First-principles data

GeSi3O8 [Cmmm, no. 65], biaxially strained by +0.8% in the (001) plane | LDA | volume per atom: 8.2 Å³/atom
GaSn [P63/mmc] | PBEsol | density of states within about 0.2 eV of the Fermi energy: 0.439 states/eV per atom | average Fermi velocity: 10.78 10⁵ m/s
4H-ZnS [P63mc], started as P63mc (form 2) | PBE | calculated E_gap: 2.27 eV; vs measured: band gap 3.85 eV (4H)
Sr2ZrTiO6 [I4/m], +1.5% biaxial strain in the (110) plane | PBE | strain energy Es: 6.003 meV/atom | mean biaxial stress (tension positive): 4.845 GPa
Ga3Al2PAs4 [R3m, no. 160] | HSE06 | calculated lowest direct band-gap energy E_dir: 1.733 eV
SiGe [P3m1, no. 156], external pressure of 4 GPa | PBEsol (remark: without LO-TO splitting) | highest phonon wavenumber at q = 0 (without LO–TO splitting): 504 cm⁻¹; vs measured: Si0.5Ge0.5 (diamond-type random alloy, Fd-3m): highest zone-centre phonon 490 cm⁻¹ (film, 300 K, Raman scattering)
La2RuTiO6 [Fm-3m, no. 225], external pressure of 15 GPa | LDA | volume per atom: 11.0 Å³/atom
LuIn3 [Pm-3m], -2.4% biaxial strain in the (001) plane | PBEsol | density: 9.685 g/cc | ⟨dNN⟩: 3.113 Å | shortest bond length from Lu to its first coordination sphere: 3.113 Å | first-shell Lu bond distance (max.): 3.182 Å | strain along the (001) plane normal: 1.884 %
BaPbGe2O6 [P4/mmm, no. 123] | MACE-MPA-0 (machine-learned potential) | formation energy per atom: -1.82 eV/atom
HfTiN2 [P4/mmm], on the lattice of HfZrN2 | PBEsol | ⟨dNN⟩: 2.260 Å | average of the 6 shortest interatomic distances from the Ti site: 2.261 Å
HfZr3CN3 [R3m, no. 160] | PET-OMat-S (machine-learned potential) (remark: without LO-TO splitting) | highest phonon wavenumber at q = 0 (without LO–TO splitting): 576 cm⁻¹
FeCo5 [P2/m, no. 10] | PBEsol | cell length a: 4.255 Å | b-axis length: 2.461 Å | lattice parameter c: 6.024 Å | density: 9.226 g/cc | ⟨dNN⟩: 2.442 Å | β angle of the conventional unit cell: 90.10 deg